Calculated properties

compound; symmetry; case; observed; functional; volume [Å³/atom]
dipalladium silicide; No. 194; P = 20 GPa; Pd2Si (P-62m) at ambient pressure: volume = 13.94 Å³/atom (diffraction); rSCAN; 13.0